According to r2SCAN0, Ba24AuZr5O36 (P-1) (remark: the magnetic order is undecided) has a largest atomic moment of 0.34 μB and a magnetisation of 0.01 T.

At the r2SCAN+U+rVV10 level, copper dinitrate (I41/a, no. 88) shows a largest atomic moment of 0.69 μB, a magnetisation of 0.00 T and a lead of parallel spins over the best other order of -21 meV per magnetic atom.

According to r²SCAN, Mg11O21V10 (P-3m1, no. 164) has a largest atomic moment of 2.13 μB, a magnetisation of 0.00 T and a lead of parallel spins over the best other order of -320 meV per magnetic atom.

According to r²SCAN, CuNi9RbTe2Zn8 (I-4m2, no. 119) (remark: the magnetic order is undecided) has a largest atomic moment of 0.40 μB, a magnetisation of 0.04 T, a size of the spin polarisation at Fermi level of 15 % and a lead of parallel spins over the best other order of 0.0 meV per magnetic atom.

According to r2SCAN+U, CuLi15Ni4O32P8 (P1, no. 1) (remark: the magnetic order is undecided) has a largest atomic moment of 1.69 μB, a magnetisation of 0.15 T and a lead of parallel spins over the best other order of 0.0 meV per magnetic atom.

At the r2SCAN+U+rVV10 level, AsMnO7Re (P-3, no. 147) shows a largest atomic moment of 4.19 μB, a magnetisation of 0.00 T and a lead of parallel spins over the best other order of -5 meV per magnetic atom.

At the r²SCAN level, Ga3MnRu2 (P4/mmm, no. 123) shows a largest atomic moment of 3.60 μB, a magnetisation of 0.00 T, a size of the spin polarisation at Fermi level of 0.00 % and a lead of parallel spins over the best other order of -108 meV per magnetic atom.

According to r²SCAN, Br12NaOsSc6 (R-3, no. 148) has a largest atomic moment of 0.24 μB, a magnetisation of 0.00 T and a lead of parallel spins over the best other order of -3 meV per magnetic atom.

At the r²SCAN level, CoMn5V4 (P2/m, no. 10) shows a largest atomic moment of 3.08 μB, a magnetisation of 0.00 T and a size of the spin polarisation at Fermi level of 0.00 %.

At the r2SCAN+U+rVV10 level, Al2CuO12Si4 (C2, no. 5) (remark: the magnetic order is undecided) shows a largest atomic moment of 0.67 μB, a magnetisation of 0.06 T and a lead of parallel spins over the best other order of 0.0 meV per magnetic atom.

According to r2SCAN+rVV10, Bi17GdSSe18Te17 (P1, no. 1) (remark: the magnetic order is undecided) has a largest atomic moment of 7.00 μB, a magnetisation of 0.05 T and a lead of parallel spins over the best other order of 0.0 meV per magnetic atom.

At the r²SCAN level, Al7NbO48Ta16 (Cm, no. 8) (remark: the magnetic order is undecided) shows a largest atomic moment of 0.19 μB and a magnetisation of 0.00 T.

At the r²SCAN level, C2HfU (R-3m, no. 166) shows a largest atomic moment of 0.82 μB, a magnetisation of 0.00 T, a size of the spin polarisation at Fermi level of 0.00 % and a lead of parallel spins over the best other order of -17 meV per magnetic atom.

According to r²SCAN, Bi25O40Ru (R3, no. 146) (remark: the magnetic order is undecided) has a largest atomic moment of 1.49 μB, a magnetisation of 0.03 T and a lead of parallel spins over the best other order of 0.0 meV per magnetic atom.

As measured, Fe6Ge6Mg (P6/mmm) has an ordered moment of 1.59 μB (for Fe, powder neutron diffraction). According to r²SCAN, Fe6Ge6Mg (P6/mmm, no. 191) has a largest atomic moment of 2.49 μB, a magnetisation of 0.00 T, a size of the spin polarisation at Fermi level of 0.00 % and a lead of parallel spins over the best other order of -32 meV per magnetic atom.

According to r²SCAN, CoRu3 (P63/mmc, no. 194) has a largest atomic moment of 1.35 μB, a magnetisation of 0.00 T, a size of the spin polarisation at Fermi level of 0.00 % and a lead of parallel spins over the best other order of -36 meV per magnetic atom.

At the r²SCAN level, B12CeIn9O36Sc2 (P3, no. 143) (remark: the magnetic order is undecided) shows a largest atomic moment of 0.96 μB, a magnetisation of 0.02 T and a lead of parallel spins over the best other order of 0.0 meV per magnetic atom.

At the r²SCAN level, CrHg8P15 (P3m1) shows a largest atomic moment of 3.01 μB, a magnetisation of 0.00 T and a lead of parallel spins over the best other order of -5 meV per magnetic atom.

According to r²SCAN, NiPd3 (P4/mmm) has a largest atomic moment of 1.12 μB, a magnetisation of 0.40 T, a size of the spin polarisation at Fermi level of 61 % and a lead of parallel spins over the best other order of 29 meV per magnetic atom.

At the r2SCAN+U level, Cu24Dy4Na3O32Zn (I23, no. 197) (remark: 4f moments left out) shows a largest atomic moment of 0.57 μB, a magnetisation of 0.00 T, a size of the spin polarisation at Fermi level of 0.00 % and a lead of parallel spins over the best other order of -53 meV per magnetic atom.

At the r²SCAN level, Ag7MgAl7TcF32 (P1) (remark: the magnetic order is undecided) shows a largest atomic moment of 3.40 μB, a magnetisation of 0.10 T and a lead of parallel spins over the best other order of 0.0 meV per magnetic atom.

According to r2SCAN+U, Cs7Mo3O13 (P21/m, no. 11) (remark: the magnetic order is undecided) has a largest atomic moment of 0.92 μB, a magnetisation of 0.02 T and a lead of parallel spins over the best other order of 0.0 meV per magnetic atom.

At the r2SCAN+rVV10 level, GdHg10LiS8Se4 (P1, no. 1) (remark: the magnetic order is undecided) shows a largest atomic moment of 6.96 μB, a magnetisation of 0.13 T and a lead of parallel spins over the best other order of 0.0 meV per magnetic atom.

According to r2SCAN+U+rVV10, F15Ti4 (P21, no. 4) (remark: the magnetic order is undecided) has a largest atomic moment of 0.69 μB, a magnetisation of 0.04 T and a lead of parallel spins over the best other order of 0.0 meV per magnetic atom.